First-principles data

According to r2SCAN, InGaAlAs3 in Cc (remark: doubtful) has a mean electronic relative permittivity of 10.50 and a long-wavelength refractive index (mean over directions) of 3.240.

According to r2SCAN, Na2InAlSe2S2 in C2 has a mean electronic relative permittivity of 4.321 and a long-wavelength refractive index (mean over directions) of 2.079.

At the LDA level, SiC2N4 in Pn-3m (at 3 GPa) shows a mean electronic relative permittivity of 2.623, a long-wavelength refractive index (mean over directions) of 1.619 and a birefringence (extraordinary less ordinary index) of 0.000.

According to PBEsol, Zr2TiSiO8 in C222 has a mean electronic relative permittivity of 4.855 and a long-wavelength refractive index (mean over directions) of 2.204.

According to PBEsol, BaSrCdAs2 in Cmc21 (remark: doubtful) has a mean electronic relative permittivity of 11.05 and a long-wavelength refractive index (mean over directions) of 3.324.

At the PBEsol level, CsRbLiRhBr6 in P3m1 shows a mean electronic relative permittivity of 3.817 and a long-wavelength refractive index (mean over directions) of 1.954.

According to PBEsol, InB4PSbAs3 in P1 has a mean electronic relative permittivity of 13.31 and a long-wavelength refractive index (mean over directions) of 3.649.

At the PBEsol level, TiSiC2 in P3m1 (remark: doubtful) shows a mean electronic relative permittivity of 14.06 and a long-wavelength refractive index (mean over directions) of 3.750.

At the HLE16 level, Sr2GaBiO6 in C2/m (on the lattice of Sr2AuBiO6) (remark: doubtful) shows a mean electronic relative permittivity of 4.149 and a long-wavelength refractive index (mean over directions) of 2.037.

At the r2SCAN+D3(BJ)-ATM level, CaS3 in Aea2 (remark: doubtful) shows a mean electronic relative permittivity of 5.638 and a long-wavelength refractive index (mean over directions) of 2.374.

At the AK13 level, Mg3In2O6 in R3m shows a mean electronic relative permittivity of 3.128 and a long-wavelength refractive index (mean over directions) of 1.769.

At the r2SCAN level, Bi5SbWO12 in P1 shows a mean electronic relative permittivity of 5.862 and a long-wavelength refractive index (mean over directions) of 2.421.

At the PBEsol level, ideal β-cristobalite GeO2 shows a mean electronic relative permittivity of 2.413, a long-wavelength refractive index (mean over directions) of 1.553 and a birefringence (extraordinary less ordinary index) of 0.000. In the lab, GeO2 (P42/mnm) shows an electronic permittivity of 4.1 (in the basal plane). In the lab, GeO2 (amorphous) shows a refractive index of 1.607 (at 589 nm). In the lab, GeO2 (hexagonal, P3121) shows a size of the birefringence of 0.04.

According to PBEsol+D3(BJ)+U, SrCu2SiS4 in I-42m has a mean electronic relative permittivity of 6.551 and a long-wavelength refractive index (mean over directions) of 2.559.

At the PBEsol level, LaTiTaO6 in P-31c (+0.5% biaxial strain in the (0001) plane) shows a mean electronic relative permittivity of 4.999, a long-wavelength refractive index (mean over directions) of 2.236 and a birefringence (extraordinary less ordinary index) of -0.240.

At the BLYP level, CsNaIn2Br4 in P2/m shows a mean electronic relative permittivity of 3.694 and a long-wavelength refractive index (mean over directions) of 1.922.

At the r2SCAN+D3(BJ)-ATM level, AuGeTaO5 in C2/c shows a mean electronic relative permittivity of 4.656 and a long-wavelength refractive index (mean over directions) of 2.158.

According to PBEsol, Mg2AgInSe4 in I-42m (-1.5% biaxial strain in the (100) plane) (remark: doubtful) has a mean electronic relative permittivity of 6.717 and a long-wavelength refractive index (mean over directions) of 2.592.

At the LDA level, InAlMo2O8 in P-3m1 (+1% biaxial strain in the (0001) plane) shows a mean electronic relative permittivity of 3.633, a long-wavelength refractive index (mean over directions) of 1.906 and a birefringence (extraordinary less ordinary index) of -0.095.

At the r2SCAN level, RbK2Cu3As2 in R-3m shows a mean electronic relative permittivity of 6.936 and a long-wavelength refractive index (mean over directions) of 2.634.

According to PBEsol, CsKRb2Ag4Te4 in I4mm (remark: doubtful) has a mean electronic relative permittivity of 7.144 and a long-wavelength refractive index (mean over directions) of 2.673.

According to r2SCAN, Ba2SrSiO5 in I4/mcm has a mean electronic relative permittivity of 3.465, a long-wavelength refractive index (mean over directions) of 1.861 and a birefringence (extraordinary less ordinary index) of -0.029.

According to r2SCAN+D3(BJ)-ATM, Ga6ScAlO12 in R-3 has a mean electronic relative permittivity of 3.953, a long-wavelength refractive index (mean over directions) of 1.988 and a birefringence (extraordinary less ordinary index) of -0.053.

According to PBEsol, BaSr2In4O9 in R32 has a mean electronic relative permittivity of 4.617, a long-wavelength refractive index (mean over directions) of 2.149 and a birefringence (extraordinary less ordinary index) of 0.041.